DFT results

When Na2CdGe2Se6 (Cc) is measured, the volume is 27.11 Å³/atom (296 K, diffraction).
Task: estimate the HSE06 result for Na2CdGe2Se6 in Cc.
Answer: mean atomic volume 28.5 Å3/atom

In the lab, TaN (P6/mmm) shows a volume of 11.28 Å³/atom (diffraction).
Q: What does r2SCAN+D4 give for δ-TaN in Fm-3m?
A: The mean atomic volume is 10.6 Å3/atom.

As measured, YPtSb (F-43m) has a volume of 23.05 Å³/atom (diffraction).
Task: estimate the PBE0 result for half-Heusler YPtSb.
Answer: mean atomic volume 23.6 Å3/atom

As measured, CsPbI3 (Pnma) has a volume of 44.39 Å³/atom (293 K, diffraction).
Q: What does RPBE give for gamma-CsPbI3 in Pnma?
A: The mean atomic volume is 54.5 Å3/atom.

Measurements on SrPbO3 (Pnma) find a volume of 14.54 Å³/atom (diffraction).
Task: estimate the HSE06+D3 result for orthorhombic perovskite SrPbO3.
Answer: mean atomic volume 14.2 Å3/atom

Experimentally, MnPt (P4/mmm) has a volume of 14.66 Å³/atom (diffraction).
Task: estimate the optB88-vdW result for L10 MnPt.
Answer: mean atomic volume 14.6 Å3/atom

Measurements on BiVO4 (I41/amd) find a volume of 14.63 Å³/atom (diffraction).
Task: estimate the vdW-DF2 result for tetragonal zircon BiVO4 in I41/amd.
Answer: mean atomic volume 15.4 Å3/atom

In the lab, K2Mo3O10 (C2/c) shows a volume of 16.02 Å³/atom (diffraction).
Task: estimate the PBE+D3 result for K2Mo3O10 in C2/c.
Answer: mean atomic volume 16.4 Å3/atom

Experimentally, CsCu2I3 (Cmcm) has a volume of 35.30 Å³/atom (diffraction).
Q: What does r²SCAN give for CsCu2I3 in Cmcm?
A: The mean atomic volume is 35.7 Å3/atom.

Q: What does optB88-vdW give for Nb5Ge3 in I4/mcm?
A: The mean atomic volume is 16.8 Å3/atom.

In experiments on PbCO3 (Pnma), the volume is 13.50 Å³/atom (diffraction).
Q: What does BLYP give for cerussite (PbCO3)?
A: The mean atomic volume is 14.7 Å3/atom.

When Pd3Pb (Pm-3m) is measured, the volume is 16.16 Å³/atom (diffraction).
Task: estimate the r2SCAN+D3 result for Pd3Pb in Pm-3m.
Answer: mean atomic volume 16.6 Å3/atom

Q: What does r2SCAN0 give for Zr2SnC MAX phase in P6_3/mmc?
A: The mean atomic volume is 17.8 Å3/atom.

Task: estimate the HSEsol result for RuIn3 in P42/mnm.
Answer: mean atomic volume 21.7 Å3/atom

In experiments on LiBa4Ga5Se12 (P-421c), the volume is 27.35 Å³/atom (93 K, diffraction).
Q: What does vdW-DF-cx give for LiBa4Ga5Se12 in P-42_1c?
A: The mean atomic volume is 27.3 Å3/atom.

In the lab, RbBO2 (R-3c) shows a volume of 16.12 Å³/atom (293 K, diffraction).
Task: estimate the r2SCAN+D3 result for RbBO2 in R-3c.
Answer: mean atomic volume 15.8 Å3/atom

As measured, ScIr2 (Fd-3m) has a volume of 16.53 Å³/atom (diffraction).
Task: estimate the vdW-DF-cx result for C15 ScIr2 in Fd-3m.
Answer: mean atomic volume 16.4 Å3/atom

Experimentally, TeO2 (P41212) has a volume of 14.70 Å³/atom (diffraction).
Q: What does vdW-DF3-opt2 give for alpha-TeO2 in P41212?
A: The mean atomic volume is 14.6 Å3/atom.

Task: estimate the r2SCAN+rVV10 result for KAg11V4O16 in Pbca.
Answer: mean atomic volume 13.9 Å3/atom

Experimentally, Mn3Ta2O8 (I41/a) has a volume of 11.81 Å³/atom (100 K, diffraction).
Q: What does r²SCAN give for Mn3Ta2O8 in I4_1/a?
A: The mean atomic volume is 11.9 Å3/atom.

Task: estimate the r²SCAN result for Hg3AsS4Br in P6_3mc.
Answer: mean atomic volume 26.1 Å3/atom

Measurements on NaB15 (Imma) find a volume of 7.92 Å³/atom (diffraction).
Q: What does r²SCAN give for NaB15 in Imma?
A: The mean atomic volume is 7.9 Å3/atom.

Measurements on TiRu (Pm-3m) find a volume of 14.42 Å³/atom (diffraction).
Task: estimate the revTPSS result for B2 TiRu in Pm-3m.
Answer: mean atomic volume 14.2 Å3/atom

Q: What does GGA-PBE give for Nd3Ga3Ge2O10S3 in P-62c?
A: The mean atomic volume is 15.8 Å3/atom.